When H6 Mg1 Sr2 (space group #164) is calculated with r2SCAN meta-GGA, the crystal density is 3.14 g/cm^3, the energy relative to competing phases is 5 meV per atom and the cohesive energy of the solid is 2.69 eV atom⁻¹.
As measured, Au1 Lu1 Sn1 (F-43m) has a volume of 23.58 Å³/atom (diffraction). We ran r2SCAN meta-GGA on Au1 Lu1 Sn1 (space group #216) and found that its mean atomic volume is 24.1 Å³ per atom.
We ran r2SCAN meta-GGA on Li4 O4 Sn1 (space group #12) and found that its mean atomic volume is 10.4 Å³ per atom.
When As1 K3 Pd1 (space group #63) is calculated with DFT (PBE), the mean atomic volume is 33.5 Å³ per atom.